## TiGe53 (space group F-43m)
HSE06 results
calculated bandgap energy: 0.89 eV

## CdIn2Se4 (space group I-42m), neutral In vacancy, In-rich
r2SCAN+rVV10 results
defect formation energy: 4.30 eV

## ordered Mg₀.₅Hg₀.₂₅Zn₀.₂₅S (space group I4̄2m, No. 121)
DD-r2SCANH with spin-orbit coupling results
smallest vertical gap relative to the band gap E_g, both from DD-r2SCANH: 0.00 eV

## Ti₃N₂ (space group R3̄c, No. 167), boron at an interstitial site
r²SCAN results
binding energy (BE) of one additional B atom: -0.13 eV
V(host + one B atom) − V(host): 5.1 Å^3
net cell magnetic moment change ΔM for one added B atom: 0.00 μ_B

## Cd₂HgS₃ (space group Cc, No. 9), (010)-oriented surface
HSE06, as a correction to r2SCAN+rVV10 results
HSE06 ionization potential of the most stable surface: 6.53 eV
depth of the HSE06 conduction band minimum below the vacuum level: 4.96 eV

## Mg3Sb2 (space group P-3m1), neutral Mg vacancy, Mg-rich
r2SCAN+rVV10 results
defect formation energy: 1.48 eV

## CuNi₄Tb (space group Cmmm, No. 65), hydrogen at an interstitial site
PBEsol results
remark: 4f moments left out
binding energy (BE) of one additional H atom: 0.31 eV
V(host + one H atom) − V(host): 2.5 Å^3
net cell magnetic moment change ΔM for one added H atom: 0.00 μ_B

## Rh₆YSb₄ (space group P6̄m2, No. 187)
r²SCAN results
bulk modulus K: 168 GPa

## Cs2CaH4 (space group I4/mmm)
derived from HSE06, and from the study of self-trapping (r2SCAN, with the carrier's self-interaction removed), with any spin-orbit correction results
calculated separation of the self-trapped hole level from the CBM (any SOC correction included in the gap): 0.67 eV

## In₃Te₂Se₂ (space group R3̄m, No. 166)
PBEsol results
density ρ: 6.56 g/cc
formation energy ΔE_cp relative to the most competing phases: 27 meV atom⁻¹
density of states at the Fermi energy: 0.18 per eV per atom

## Pb8BiIn15O40 (space group Cm)
HSE06 results
calculated E_g (with SOC): 1.01 eV

## SnGaO₃ (space group P3̄1m, No. 162)
r²SCAN results
total magnetic moment per atom: 0.00 μ_B/atom

## Pd4Ag3 (space group R-3m), (10-17) surface
RPBE results
remark: on (10−17), next to Pd
activation barrier E_a for dissociating gaseous O₂ on the surface, calculated with the RPBE functional: 0.11 eV
RPBE activation energy for O₂* dissociation: 0.51 eV
DFT-RPBE transition state energy for dissociative chemisorption of O₂: 0.112 eV

## Mn₂BaO₃ (space group Immm, No. 71)
HSE06 results
largest site-resolved magnetic moment: 4.03 μ_B
spontaneous magnetization: 0.00 T
energy of the lowest non-ferromagnetic order relative to the ferromagnetic state: -91 meV per magnetic atom
experimental value: ordered moment = 4.7 μB (for Mn, roughly, at 3 K, by neutron diffraction, on a powder)

## YMg16Al12 (space group I-43m), interstitial H
r²SCAN results
binding energy (BE) of one additional H atom: -0.32 eV
V(host + one H atom) − V(host): 3.3 Å^3
net cell magnetic moment change ΔM for one added H atom: 0.00 μ_B

## AlSb (space group F-43m), neutral Al vacancy
r2SCAN+rVV10 results
change in net spin moment caused by a single vacancy: 1.07 μ_B

## Cs₃BAs₂ (space group C2/c, No. 15)
r²SCAN results
ΔE for the lowest-energy site swap of two unlike atoms: 2.75 eV

## chalcopyrite lithium gallium ditelluride (space group I4̄2d, No. 122)
r²SCAN results
shear elastic modulus: 15 GPa
Young's modulus E: 37 GPa

## Nb₃SiTe₆ (space group Pnma, No. 62)
r2SCAN+rVV10 results
E_exf: 23.05 meV Å⁻²

## Tl₂ZrB₂O₆ (space group R3̄m, No. 166)
r2SCAN+rVV10 results
E_form: -2.48 eV atom⁻¹

## Zr₃CaSr₂O₉ (space group P4/mmm, No. 123)
r2SCAN+rVV10 results
E_form: -3.56 eV atom⁻¹

## In₃Rh₂Y₃ (space group P6̄2m, No. 189), (101̄0)-oriented surface
r²SCAN results
work function: 3.74 eV

## rock-salt ytterbium(II) oxide
r2SCAN+rVV10 results
E_form: -3.27 eV atom⁻¹

## IrMo₂Ti₈ (space group C2/m, No. 12)
r²SCAN results
V/N: 16.1 Å³/atom